Relaxed structures from a DFT study of interstitial Li in Pb2ZrTiO6 (R3m)

They can include metastable forms and reference structures, such as a clean host or a free molecule. Learned potentials proposed many of the starting structures, and made any amorphous part.

A periodic cell (LiO36Pb12Ti6Zr6, charge +1), relaxed in r2SCAN with forces of up to 0.21 eV/Å left:
61
Lattice="5.7339 -6.621 -4.7477 -2.867 8.2762 -4.7477 5.7339 6.621 4.7477" pbc="T T T"
O 4.143 2.491 -7.58
Ti 2.926 1.67 -6.253
O 5.647 -1.665 -5.285
O 2.696 3.327 -5.297
O 1.475 5.856 -5.263
O 7.191 5.86 -5.269
O 4.263 0.879 -5.243
O 4.358 5.718 -5.246
Pb 0.198 3.334 -4.894
Pb 3.037 -1.717 -4.821
Pb 5.877 3.304 -4.799
Pb 2.537 8.132 -4.673
Zr 5.772 -0.015 -3.914
Zr 2.95 4.935 -3.851
Zr 8.643 5.009 -3.872
O 4.221 -0.86 -2.859
O 1.304 4.143 -2.859
O 7.165 8.969 -2.888
O 3.014 -3.237 -2.838
O 7.212 -0.849 -2.758
O 5.765 1.688 -2.775
O 4.315 3.943 -2.811
O 7.014 4.189 -2.847
O 2.793 6.696 -2.805
O 8.545 6.717 -2.81
O 1.42 9.002 -2.83
Pb 9.124 1.832 -2.748
O 4.178 9.101 -2.745
Pb 0.156 6.646 -2.454
Pb 5.97 6.683 -2.525
Pb 5.652 -3.246 -2.435
Pb 3.09 1.668 -2.449
Li 7.096 0.815 -1.618
Ti 2.832 -1.657 -1.507
Ti 8.588 -1.642 -1.471
Ti 0.097 3.329 -1.49
Ti 5.769 3.335 -1.478
Ti 2.93 8.298 -1.473
O 1.402 7.429 -0.553
O 7.139 7.457 -0.563
O 2.927 -0.021 -0.511
O 8.535 -0.009 -0.52
O 10.104 2.436 -0.535
O 1.449 2.493 -0.542
O 4.309 2.467 -0.51
O 7.144 2.49 -0.524
O 5.63 4.966 -0.52
O 2.702 9.927 -0.494
O 4.346 12.35 -0.534
O 4.211 7.5 -0.391
Pb 11.384 0.113 -0.071
Pb 3.034 5.038 -0.034
Zr 8.534 1.645 0.853
Zr 2.814 1.713 0.893
Zr 5.861 6.579 0.855
O 2.964 3.438 1.914
O 7.261 5.66 1.933
O 4.253 5.794 1.909
O 5.723 8.366 1.887
O 4.316 10.632 1.92
Pb 5.646 3.334 2.312

A periodic cell (LiO36Pb12Ti6Zr6, charge -1), relaxed in r2SCAN with forces of up to 0.21 eV/Å left:
61
Lattice="5.7339 -6.621 -4.7477 -2.867 8.2762 -4.7477 5.7339 6.621 4.7477" pbc="T T T"
O 4.264 2.377 -7.64
Ti 2.856 1.676 -6.209
O 5.824 -1.739 -5.308
O 4.343 0.816 -5.311
O 2.926 3.291 -5.261
O 1.453 5.825 -5.308
O 4.347 5.677 -5.133
O 7.156 5.729 -5.141
Pb 5.722 3.361 -4.801
Zr 5.842 -0.053 -3.891
Zr 2.813 4.983 -3.859
Zr 8.626 4.986 -3.835
O 1.232 3.899 -3.004
O 2.967 6.907 -3.031
O 4.223 -0.825 -2.897
O 5.812 1.69 -2.878
O 4.441 4.034 -2.857
O 7.155 4.02 -2.827
O 8.603 6.7 -2.789
O 1.44 9.057 -2.845
O 7.261 9.075 -2.799
O 4.196 9.244 -2.791
O 7.162 -0.948 -2.598
Pb 2.838 1.489 -2.526
Pb 8.551 1.828 -2.454
Pb -0.093 6.924 -2.535
Pb 5.854 -3.217 -2.397
Pb 5.798 6.685 -2.442
Ti -0.024 3.282 -1.551
Ti 2.881 8.354 -1.601
Ti 2.884 -1.659 -1.493
Ti 5.725 3.311 -1.544
Ti 8.588 -1.628 -1.231
Pb 2.675 5.152 -1.037
O 2.883 0.005 -0.566
O 1.417 2.409 -0.599
O 7.2 2.454 -0.556
O 5.804 4.949 -0.565
O 1.489 7.329 -0.644
O 4.287 7.394 -0.622
O 4.356 2.442 -0.534
O 10.053 2.397 -0.547
O 7.177 7.47 -0.504
O 2.829 9.919 -0.527
O 4.309 12.426 -0.536
O 8.548 -0.051 -0.292
Pb 5.745 0.126 -0.118
Pb 0.013 0.103 -0.043
Pb 8.547 5.069 -0.029
Pb 5.704 9.789 -0.045
Zr 2.879 1.793 0.824
Zr 8.623 1.73 0.91
Zr 5.566 6.512 0.895
Li 2.881 4.9 1.287
O 5.635 8.279 1.848
O 8.601 3.49 1.888
O 7.242 5.801 1.87
O 4.309 10.592 1.926
O 2.831 3.309 2.114
O 4.263 5.688 2.175
Pb 5.714 3.337 2.377

A periodic cell (LiO36Pb12Ti6Zr6, atomic moments summing to 0.9 μB), relaxed in r2SCAN with forces of up to 0.10 eV/Å left:
61
Lattice="5.7339 -6.621 -4.7477 -2.867 8.2762 -4.7477 5.7339 6.621 4.7477" pbc="T T T"
O 4.3 2.318 -7.605
Ti 2.832 1.655 -6.239
O 4.294 0.733 -5.286
O 1.348 5.71 -5.297
O 5.844 -1.757 -5.238
O 2.986 3.225 -5.224
O 4.291 5.768 -5.237
O 7.081 5.666 -5.108
Pb 5.708 3.391 -4.787
Zr 2.82 4.952 -4.099
Zr 5.76 0.004 -3.916
Zr 8.596 4.98 -3.835
O 1.586 -0.736 -2.878
O 4.294 -1.001 -2.848
O 7.251 -0.921 -2.761
O 5.792 1.698 -2.838
O 7.189 3.962 -2.776
O 1.466 4.067 -2.762
O 4.393 4.137 -2.809
O 2.907 6.589 -2.768
O 8.637 6.689 -2.799
O 1.499 8.998 -2.843
O 4.256 8.985 -2.832
O 7.257 9.056 -2.79
Pb 5.957 -3.048 -2.651
Pb -0.154 6.885 -2.581
Pb 2.656 1.604 -2.534
Pb 8.368 1.751 -2.458
Pb 5.645 6.787 -2.486
Ti 2.844 8.347 -1.553
Ti 2.894 -1.631 -1.517
Ti -0.082 3.281 -1.509
Ti 5.675 3.369 -1.514
Ti 8.64 -1.604 -1.284
Pb 2.572 5.136 -1.087
O 1.466 7.379 -0.552
O 2.883 -0.034 -0.528
O 7.123 2.326 -0.521
O 1.378 2.366 -0.526
O 4.351 2.416 -0.498
O 10.013 2.487 -0.515
O 5.812 4.926 -0.45
O 7.191 7.438 -0.517
O 4.328 7.455 -0.518
O 2.945 9.929 -0.532
O 4.222 12.496 -0.546
O 8.595 -0.024 -0.373
Pb 5.757 0.262 -0.166
Pb 0.072 0.051 -0.052
Pb 8.51 5.108 -0.073
Pb 5.607 9.862 -0.07
Zr 2.902 1.739 0.842
Zr 8.634 1.716 0.912
Zr 5.629 6.591 0.88
Li 3.055 4.903 1.185
O 8.379 3.428 1.919
O 5.833 8.383 1.87
O 4.433 10.673 1.884
O 2.804 3.334 2.032
O 4.361 5.684 2.146
Pb 5.826 3.405 2.331

A periodic cell (LiO78Pb26Ti13Zr13, charge +1), relaxed in r2SCAN:
131
Lattice="11.4679 -3.3105 4.7477 8.6009 1.6552 -9.4954 2.867 8.2762 9.4954" pbc="T T T"
O 9.982 2.444 -7.623
Ti 8.636 1.655 -6.253
O 12.905 0.813 -5.353
O 7.215 0.789 -5.321
O 10.061 0.822 -5.329
O 15.764 0.844 -5.266
O 8.606 3.306 -5.331
Pb 11.581 3.285 -4.784
Zr 17.301 -0.058 -3.901
Zr 11.476 -0.031 -3.944
Zr 8.658 4.95 -3.876
O 15.72 -0.872 -2.889
O 18.763 -0.923 -2.871
O 17.213 1.737 -2.894
O 5.724 1.764 -2.882
O 10.123 4.005 -2.878
O 7.095 4.101 -2.891
O 12.818 4.134 -2.886
O 12.962 -0.854 -2.825
O 11.516 1.683 -2.835
Pb 14.883 1.898 -2.744
Pb 8.739 1.707 -2.446
Pb 11.528 6.616 -2.434
Li 12.855 0.784 -1.687
Ti 14.372 -1.649 -1.506
Ti 5.775 3.319 -1.522
Ti 11.516 3.317 -1.502
Ti 17.321 3.358 -1.483
O 2.886 0.005 -0.575
O 8.673 -0.004 -0.557
O 14.307 -0.017 -0.582
O 12.9 2.443 -0.589
O 4.316 2.485 -0.593
O 7.181 2.482 -0.584
O 10.039 2.501 -0.571
O 15.851 2.472 -0.592
O 18.708 2.512 -0.573
O 11.49 4.964 -0.576
O 17.229 4.987 -0.585
O 12.944 7.444 -0.567
O 10.072 7.451 -0.568
Pb 5.748 -0.009 -0.035
Pb 17.228 0.048 -0.05
Pb 14.396 4.946 -0.042
Pb 8.65 4.995 -0.04
Pb 11.217 -0.128 0.084
Zr 14.319 1.627 0.82
Zr 2.911 1.66 0.869
Zr 8.58 1.695 0.869
Zr 11.509 6.613 0.881
O 15.855 0.765 1.842
O 14.376 3.394 1.831
O 11.434 -1.573 1.89
O 4.405 0.749 1.857
O 7.08 0.807 1.892
O 10.085 0.764 1.885
O 12.822 0.792 1.925
O 2.915 3.401 1.884
O 8.625 3.42 1.886
O 20.155 3.395 1.873
O 7.272 5.745 1.873
O 13.003 5.694 1.868
O 15.704 5.745 1.853
O 18.744 5.699 1.867
O 9.972 5.754 1.878
O 11.535 8.367 1.866
Pb 8.681 -1.681 2.309
Pb 14.458 -1.624 2.284
Pb 5.758 3.337 2.307
Pb 11.526 3.315 2.288
Pb 17.199 3.29 2.292
Pb 8.637 8.267 2.313
Pb 14.401 8.29 2.271
Ti 5.778 -0.001 3.24
Ti 14.369 4.947 3.222
Ti 20.1 4.934 3.234
Ti 8.635 4.969 3.248
Ti 11.542 0.004 3.263
O 15.793 4.107 4.146
O 10.037 -0.824 4.17
O 12.911 -0.825 4.202
O 5.691 1.646 4.201
O 11.411 1.648 4.191
O 17.201 1.652 4.166
O 7.193 4.127 4.166
O 10.059 4.134 4.181
O 12.935 4.086 4.154
O 18.674 4.112 4.167
O 4.343 4.163 4.172
O 8.602 6.618 4.182
O 14.342 6.59 4.161
O 20.063 6.616 4.16
Pb 8.8 1.68 4.621
Pb 14.414 1.673 4.695
Pb 11.492 6.636 4.694
Pb 5.81 6.677 4.691
Pb 17.278 6.659 4.715
Zr 11.53 3.326 5.629
Zr 17.235 3.321 5.612
Zr 5.766 3.362 5.605
Zr 8.654 8.298 5.617
O 7.251 2.38 6.605
O 9.967 2.44 6.603
O 13.005 2.392 6.62
O 15.707 2.441 6.616
O 5.81 5.074 6.639
O 11.526 5.056 6.641
O 17.226 5.084 6.591
O 4.407 7.361 6.636
O 7.102 7.434 6.611
O 10.12 7.354 6.64
O 12.811 7.403 6.586
Pb 8.644 5.033 7.048
Pb 11.599 -0.02 7.051
Pb 14.39 5.013 7.065
Ti 14.369 1.661 7.987
Ti 5.779 6.626 7.993
Ti 11.486 6.622 7.978
O 12.95 0.796 8.921
O 14.313 3.309 8.924
O 15.831 5.724 8.925
O 7.233 5.832 8.921
O 10.08 5.783 8.93
O 12.969 5.847 8.927
O 18.673 5.793 8.911
Pb 2.979 8.229 9.448
Pb 11.537 3.307 9.466
Zr 14.393 4.928 10.374
Zr 8.65 4.966 10.383
O 12.834 4.11 11.366
O 8.648 6.717 11.379

A periodic cell (LiO36Pb12Ti6Zr6, charge +1), relaxed in HSE06 with forces of up to 0.12 eV/Å left:
61
Lattice="5.7339 -6.621 -4.7477 -2.867 8.2762 -4.7477 5.7339 6.621 4.7477" pbc="T T T"
O 4.149 2.48 -7.595
Ti 2.934 1.667 -6.237
O 5.684 -1.666 -5.302
O 4.26 0.878 -5.265
O 2.72 3.316 -5.303
O 4.348 5.73 -5.264
O 1.454 5.833 -5.286
O 7.173 5.841 -5.285
Pb 0.192 3.344 -4.857
Pb 3.028 -1.72 -4.767
Pb 5.879 3.314 -4.756
Pb 2.553 8.14 -4.634
Zr 5.776 -0.016 -3.905
Zr 8.638 5.017 -3.866
Zr 2.948 4.933 -3.848
O 4.227 -0.877 -2.886
O 1.318 4.121 -2.87
O 7.029 4.177 -2.859
O 7.161 8.985 -2.902
O 7.212 -0.847 -2.774
O 5.761 1.682 -2.789
O 4.326 3.964 -2.825
O 2.78 6.692 -2.828
O 8.534 6.721 -2.822
O 1.422 9.014 -2.846
O 4.176 9.082 -2.769
Pb 9.14 1.87 -2.705
Pb 5.962 6.694 -2.489
Pb 5.645 -3.241 -2.403
Pb 3.102 1.671 -2.42
Pb 0.155 6.659 -2.437
Li 7.093 0.803 -1.632
Ti 2.829 -1.652 -1.488
Ti 8.579 -1.643 -1.456
Ti 0.109 3.339 -1.473
Ti 5.771 3.333 -1.463
Ti 2.942 8.299 -1.453
O 10.105 2.454 -0.557
O 1.4 7.434 -0.57
O 7.142 7.464 -0.567
O 2.924 -0.029 -0.526
O 8.524 -0.02 -0.535
O 1.441 2.491 -0.549
O 4.305 2.481 -0.53
O 7.127 2.469 -0.54
O 5.675 4.951 -0.523
O 2.734 9.92 -0.504
O 4.338 12.371 -0.543
O 4.218 7.484 -0.436
Pb 11.386 0.112 -0.026
Pb 3.033 5.04 0.014
Zr 8.523 1.64 0.859
Zr 2.817 1.713 0.899
Zr 5.857 6.575 0.868
O 2.928 3.431 1.905
O 8.693 3.38 1.888
O 7.263 5.679 1.929
O 4.264 5.768 1.889
O 5.709 8.364 1.873
O 4.317 10.643 1.903
Pb 5.655 3.348 2.334

A periodic cell (LiO36Pb12Ti6Zr6, net moment 1 μB), relaxed in HSE06 with forces of up to 0.11 eV/Å left:
61
Lattice="5.7339 -6.621 -4.7477 -2.867 8.2762 -4.7477 5.7339 6.621 4.7477" pbc="T T T"
O 4.148 2.479 -7.59
Ti 2.926 1.664 -6.245
O 5.654 -1.681 -5.301
O 4.276 0.87 -5.291
O 2.729 3.32 -5.307
O 1.467 5.822 -5.301
O 7.208 5.85 -5.326
O 4.371 5.706 -5.249
Pb 3.017 -1.76 -4.769
Pb 0.191 3.33 -4.848
Pb 5.878 3.325 -4.759
Pb 2.566 8.187 -4.603
Zr 5.785 -0.045 -3.91
Zr 2.93 4.947 -3.859
Zr 8.649 5.039 -3.888
O 4.203 -0.881 -2.893
O 1.32 4.114 -2.867
O 7.036 4.261 -2.914
O 7.192 9.016 -2.893
O 5.752 1.648 -2.82
O 4.299 3.958 -2.834
O 2.806 6.692 -2.828
O 8.563 6.737 -2.836
O 1.392 8.98 -2.827
O 4.147 9.098 -2.771
O 7.191 -0.857 -2.742
Pb 9.132 1.883 -2.704
Pb 5.652 -3.285 -2.409
Pb 3.146 1.696 -2.412
Pb 5.947 6.587 -2.449
Pb 0.121 6.709 -2.427
Li 7.1 0.78 -1.635
Ti 2.854 -1.64 -1.492
Ti 8.583 -1.647 -1.465
Ti 0.109 3.337 -1.483
Ti 5.801 3.306 -1.522
Ti 2.931 8.304 -1.441
O 10.094 2.442 -0.574
O 1.404 7.415 -0.572
O 7.151 7.483 -0.562
O 4.354 12.331 -0.58
O 2.9 -0.069 -0.505
O 8.535 -0.039 -0.524
O 4.219 2.44 -0.482
O 7.177 2.424 -0.541
O 1.404 2.473 -0.535
O 5.593 5.077 -0.526
O 2.721 9.922 -0.511
O 4.215 7.527 -0.423
Pb 11.386 0.137 -0.012
Pb 3.125 5.024 -0.024
Zr 8.515 1.619 0.86
Zr 2.823 1.74 0.898
Zr 5.861 6.58 0.872
O 2.912 3.438 1.919
O 8.705 3.373 1.864
O 7.244 5.647 1.933
O 4.247 5.79 1.898
O 5.696 8.386 1.872
O 4.308 10.645 1.895
Pb 5.705 3.38 2.32

A periodic cell (LiO36Pb12Ti6Zr6, charge -1), relaxed in HSE06:
61
Lattice="5.7339 -6.621 -4.7477 -2.867 8.2762 -4.7477 5.7339 6.621 4.7477" pbc="T T T"
O 4.27 2.387 -7.662
Ti 2.858 1.682 -6.196
O 5.822 -1.738 -5.338
O 4.342 0.831 -5.326
O 2.921 3.286 -5.285
O 1.442 5.826 -5.307
O 4.342 5.695 -5.141
O 7.147 5.733 -5.139
Pb 5.708 3.332 -4.766
Pb 2.822 -1.546 -4.737
Zr 5.865 -0.063 -3.865
Zr 2.824 4.992 -3.812
Zr 8.627 4.982 -3.826
O 2.965 6.928 -3.074
O 1.244 3.891 -3.019
O 4.229 -0.829 -2.92
O 5.829 1.684 -2.898
O 4.457 4.015 -2.899
O 1.447 9.067 -2.878
O 7.162 4.013 -2.835
O 8.617 6.7 -2.815
O 7.258 9.076 -2.813
O 4.189 9.251 -2.807
O 7.166 -0.942 -2.585
Pb 2.806 1.477 -2.499
Pb -0.092 6.942 -2.506
Pb 8.55 1.85 -2.433
Pb 5.812 6.691 -2.41
Pb 2.857 11.595 -2.353
Pb 5.867 -3.226 -2.342
Ti 2.883 8.352 -1.597
Ti 2.888 -1.677 -1.472
Ti -0.023 3.296 -1.538
Ti 5.719 3.314 -1.525
Ti 8.59 -1.631 -1.193
Pb 2.688 5.156 -0.996
O 1.486 7.349 -0.668
O 2.871 -0.01 -0.599
O 1.418 2.416 -0.624
O 10.057 2.408 -0.557
O 4.344 2.469 -0.563
O 7.196 2.475 -0.566
O 5.764 4.948 -0.592
O 4.272 7.39 -0.647
O 2.832 9.911 -0.558
O 4.31 12.414 -0.553
O 7.19 7.47 -0.529
O 8.546 -0.066 -0.286
Pb 5.744 0.102 -0.104
Pb 0.019 0.099 -0.002
Pb 5.731 9.784 -0.023
Zr 2.882 1.814 0.835
Zr 8.623 1.732 0.918
Zr 5.538 6.498 0.917
Li 2.874 4.902 1.313
O 7.224 5.792 1.846
O 5.634 8.267 1.828
O 8.603 3.488 1.881
O 4.316 10.584 1.911
O 2.82 3.307 2.113
O 4.252 5.685 2.183

A periodic cell (LiO36Pb12Ti6Zr6, net moment 1 μB), relaxed in HSE06 with forces of up to 0.26 eV/Å left:
61
Lattice="5.7339 -6.621 -4.7477 -2.867 8.2762 -4.7477 5.7339 6.621 4.7477" pbc="T T T"
O 4.299 2.338 -7.622
Ti 2.812 1.646 -6.211
O 4.28 0.755 -5.285
O 1.387 5.757 -5.3
O 4.301 5.794 -5.256
O 5.801 -1.793 -5.231
O 2.967 3.229 -5.239
O 7.094 5.719 -5.113
Pb 5.718 3.348 -4.735
Zr 2.825 4.945 -4.098
Zr 5.759 0.004 -3.906
Zr 8.611 4.981 -3.807
O 4.271 -0.995 -2.865
O 5.802 1.707 -2.864
O 1.47 8.988 -2.944
O 4.281 9.005 -2.901
O 7.25 -0.939 -2.786
O 7.184 3.969 -2.782
O 1.49 4.092 -2.761
O 4.43 4.119 -2.835
O 2.931 6.572 -2.78
O 8.645 6.699 -2.809
O 7.265 9.043 -2.804
Pb 5.969 -3.012 -2.643
Pb 2.635 1.606 -2.508
Pb 8.35 1.764 -2.451
Pb -0.15 6.941 -2.545
Pb 5.622 6.809 -2.434
Ti 2.856 8.368 -1.563
Ti 2.899 -1.632 -1.493
Ti -0.092 3.274 -1.483
Ti 5.657 3.381 -1.492
Ti 8.661 -1.615 -1.259
Pb 2.51 5.214 -1.086
O 2.872 -0.027 -0.582
O 1.381 2.376 -0.551
O 7.123 2.362 -0.555
O 1.375 7.316 -0.585
O 4.346 2.449 -0.542
O 10.028 2.453 -0.542
O 5.785 4.905 -0.474
O 4.4 7.447 -0.492
O 7.215 7.424 -0.513
O 2.961 9.971 -0.51
O 4.256 12.482 -0.543
O 8.605 -0.046 -0.413
Pb 5.747 0.261 -0.116
Pb 0.076 0.051 0.009
Pb 8.531 5.1 -0.02
Pb 5.569 9.822 -0.036
Zr 2.891 1.747 0.844
Zr 8.644 1.709 0.913
Zr 5.621 6.574 0.914
Li 3.045 4.87 1.176
O 8.422 3.413 1.913
O 7.305 5.835 1.869
O 5.842 8.368 1.869
O 4.43 10.656 1.895
O 2.805 3.325 2.025
O 4.317 5.666 2.129
Pb 5.867 3.381 2.372

A periodic cell (LiO36Pb12Ti6Zr6, charge +1), relaxed in DD-RSH-CAM:
61
Lattice="5.7339 -6.621 -4.7477 -2.867 8.2762 -4.7477 5.7339 6.621 4.7477" pbc="T T T"
O 4.15 2.467 -7.6
Ti 2.936 1.664 -6.235
O 5.71 -1.664 -5.31
O 4.262 0.869 -5.282
O 2.737 3.312 -5.31
O 4.328 5.739 -5.276
O 1.436 5.814 -5.301
O 7.158 5.823 -5.292
Pb 0.206 3.345 -4.826
Pb 3.025 -1.73 -4.74
Pb 5.891 3.314 -4.73
Pb 2.556 8.143 -4.624
Zr 5.778 -0.017 -3.901
Zr 8.637 5.023 -3.862
Zr 2.951 4.927 -3.84
O 4.236 -0.898 -2.896
O 1.332 4.098 -2.872
O 7.046 4.154 -2.862
O 1.42 9.02 -2.859
O 7.156 9 -2.909
O 7.225 -0.835 -2.779
O 5.754 1.678 -2.79
O 4.346 3.981 -2.833
O 2.757 6.692 -2.842
O 8.52 6.728 -2.83
O 4.169 9.062 -2.776
Pb 9.152 1.895 -2.682
Pb 5.966 6.699 -2.464
Pb 5.639 -3.248 -2.381
Pb 3.101 1.674 -2.398
Pb 0.158 6.669 -2.41
Li 7.099 0.803 -1.641
Ti 2.823 -1.651 -1.489
Ti 8.568 -1.645 -1.452
Ti 0.118 3.345 -1.472
Ti 5.772 3.332 -1.46
Ti 2.941 8.296 -1.449
O 1.439 2.481 -0.555
O 7.118 2.453 -0.55
O 10.103 2.473 -0.575
O 1.398 7.446 -0.573
O 7.141 7.471 -0.574
O 4.319 12.39 -0.554
O 2.941 -0.032 -0.54
O 8.527 -0.023 -0.544
O 4.296 2.495 -0.54
O 5.7 4.949 -0.526
O 4.218 7.47 -0.463
O 2.751 9.919 -0.516
Pb 11.381 0.121 0.005
Pb 3.035 5.046 0.032
Zr 8.502 1.632 0.865
Zr 2.808 1.721 0.907
Zr 5.857 6.577 0.873
O 2.908 3.436 1.899
O 8.659 3.381 1.873
O 7.277 5.699 1.925
O 4.271 5.75 1.881
O 5.698 8.364 1.865
O 4.326 10.655 1.889
Pb 5.655 3.348 2.359

A periodic cell (LiO36Pb12Ti6Zr6, net moment 1 μB), relaxed in DD-RSH-CAM with forces of up to 0.11 eV/Å left:
61
Lattice="5.7339 -6.621 -4.7477 -2.867 8.2762 -4.7477 5.7339 6.621 4.7477" pbc="T T T"
O 4.146 2.463 -7.595
Ti 2.922 1.664 -6.244
O 5.678 -1.674 -5.315
O 4.273 0.864 -5.306
O 2.742 3.318 -5.314
O 4.352 5.715 -5.264
O 1.45 5.801 -5.311
O 7.191 5.835 -5.329
Pb 0.202 3.328 -4.826
Pb 5.645 -6.475 -4.737
Pb 3.025 -1.773 -4.743
Pb 5.889 3.326 -4.738
Pb 2.57 8.184 -4.6
Zr 5.788 -0.048 -3.904
Zr 2.934 4.943 -3.852
Zr 8.649 5.046 -3.887
O 4.214 -0.907 -2.903
O 1.331 4.091 -2.872
O 7.053 4.242 -2.916
O 7.194 9.03 -2.905
O 7.208 -0.843 -2.75
O 5.747 1.641 -2.82
O 4.318 3.972 -2.842
O 2.785 6.693 -2.838
O 8.544 6.742 -2.839
O 1.392 8.986 -2.845
O 4.139 9.077 -2.778
Pb 9.143 1.902 -2.677
Pb 5.645 -3.292 -2.387
Pb 3.147 1.7 -2.387
Pb 5.948 6.584 -2.417
Pb 0.116 6.726 -2.404
Li 7.105 0.777 -1.637
Ti 2.851 -1.642 -1.496
Ti 8.575 -1.649 -1.463
Ti 0.117 3.341 -1.481
Ti 5.797 3.302 -1.517
Ti 2.928 8.304 -1.438
O 10.095 2.465 -0.589
O 1.395 7.432 -0.574
O 7.147 7.491 -0.566
O 4.338 12.353 -0.588
O 2.92 -0.072 -0.528
O 8.54 -0.043 -0.535
O 4.202 2.448 -0.483
O 7.171 2.407 -0.545
O 1.399 2.466 -0.539
O 5.613 5.084 -0.523
O 2.735 9.925 -0.524
O 4.205 7.521 -0.436
Pb 3.139 5.03 -0.014
Zr 8.495 1.608 0.859
Zr 2.814 1.747 0.901
Zr 5.864 6.583 0.88
O 2.898 3.443 1.913
O 8.677 3.366 1.852
O 7.263 5.665 1.924
O 4.255 5.774 1.889
O 5.689 8.39 1.866
O 4.318 10.653 1.877
Pb 5.702 3.381 2.359

A periodic cell (LiO36Pb12Ti6Zr6, charge -1), relaxed in DD-RSH-CAM with forces of up to 0.11 eV/Å left:
61
Lattice="5.7339 -6.621 -4.7477 -2.867 8.2762 -4.7477 5.7339 6.621 4.7477" pbc="T T T"
O 4.277 2.389 -7.668
Ti 2.859 1.684 -6.202
O 5.827 -1.74 -5.349
O 4.34 0.835 -5.34
O 2.921 3.281 -5.292
O 1.437 5.825 -5.308
O 4.341 5.71 -5.142
O 7.149 5.738 -5.145
Pb 5.757 -6.519 -4.729
Pb 2.822 -1.546 -4.716
Pb 5.704 3.33 -4.745
Zr 5.868 -0.066 -3.853
Zr 2.827 4.991 -3.808
Zr 8.624 4.983 -3.821
O 2.951 6.928 -3.07
O 1.242 3.888 -3.016
O 4.231 -0.837 -2.929
O 5.829 1.685 -2.905
O 4.466 4.012 -2.905
O 1.457 9.074 -2.89
O 7.161 4.01 -2.839
O 8.627 6.703 -2.828
O 7.27 9.08 -2.826
O 4.192 9.233 -2.818
O 7.172 -0.944 -2.59
Pb 2.806 1.476 -2.469
Pb -0.091 6.948 -2.485
Pb 8.549 1.855 -2.407
Pb 5.81 6.691 -2.382
Pb 5.876 -3.222 -2.314
Pb 2.85 11.595 -2.331
Ti 2.886 8.351 -1.599
Ti 2.886 -1.688 -1.471
Ti -0.023 3.298 -1.539
Ti 5.717 3.316 -1.521
Ti 8.594 -1.626 -1.193
Pb 2.675 5.162 -0.997
O 1.486 7.354 -0.677
O 4.27 7.393 -0.653
O 2.868 -0.018 -0.617
O 1.413 2.416 -0.627
O 10.053 2.421 -0.565
O 4.338 2.47 -0.577
O 7.192 2.482 -0.571
O 5.752 4.949 -0.601
O 7.195 7.47 -0.552
O 2.836 9.913 -0.575
O 4.308 12.412 -0.562
O 8.556 -0.061 -0.301
Pb 5.744 0.093 -0.081
Pb 5.736 9.78 -0.001
Zr 2.886 1.821 0.841
Zr 8.623 1.727 0.922
Zr 5.532 6.492 0.927
Li 2.87 4.9 1.313
O 7.221 5.784 1.837
O 5.635 8.263 1.822
O 8.602 3.484 1.879
O 4.317 10.579 1.904
O 2.821 3.312 2.104
O 4.242 5.68 2.175

A periodic cell (LiO36Pb12Ti6Zr6, net moment 1 μB), relaxed in DD-RSH-CAM:
61
Lattice="5.7339 -6.621 -4.7477 -2.867 8.2762 -4.7477 5.7339 6.621 4.7477" pbc="T T T"
O 4.303 2.339 -7.637
Ti 2.813 1.65 -6.209
O 4.287 0.769 -5.305
O 1.407 5.786 -5.31
O 4.318 5.784 -5.256
O 5.795 -1.801 -5.239
O 2.956 3.226 -5.245
O 7.115 5.743 -5.124
Pb 2.79 -1.521 -4.746
Pb 5.71 3.348 -4.703
Pb -2.794 8.314 -4.715
Zr 2.822 4.943 -4.105
Zr 5.748 0.008 -3.908
Zr 8.612 4.977 -3.804
O 1.465 8.986 -2.955
O 4.259 -0.983 -2.881
O 5.817 1.706 -2.874
O 4.276 9.017 -2.909
O 7.227 -0.953 -2.794
O 7.181 3.975 -2.792
O 1.487 4.104 -2.763
O 4.436 4.098 -2.846
O 2.944 6.564 -2.774
O 8.66 6.701 -2.818
O 7.259 9.024 -2.81
Pb 5.988 -3.002 -2.621
Pb 2.622 1.594 -2.485
Pb -0.155 6.954 -2.542
Pb 8.345 1.766 -2.421
Pb 5.626 6.8 -2.406
Ti 2.853 8.366 -1.566
Ti 2.906 -1.633 -1.496
Ti -0.099 3.269 -1.482
Ti 5.654 3.387 -1.486
Ti 8.668 -1.612 -1.257
Pb 2.484 5.208 -1.077
O 2.863 -0.025 -0.6
O 1.382 2.382 -0.562
O 7.124 2.375 -0.558
O 1.373 7.293 -0.596
O 4.359 2.44 -0.544
O 10.03 2.448 -0.539
O 5.773 4.912 -0.484
O 7.229 7.416 -0.523
O 4.423 7.474 -0.495
O 2.971 9.981 -0.521
O 4.277 12.474 -0.548
O 8.598 -0.042 -0.422
Pb 5.75 0.267 -0.099
Pb 5.563 9.81 -0.014
Zr 2.891 1.76 0.842
Zr 8.653 1.709 0.919
Zr 5.609 6.566 0.921
Li 3.028 4.869 1.177
O 8.441 3.412 1.911
O 7.286 5.815 1.862
O 5.844 8.361 1.869
O 4.421 10.636 1.896
O 2.803 3.332 2.016
O 4.29 5.674 2.113
Pb 5.88 3.383 2.406
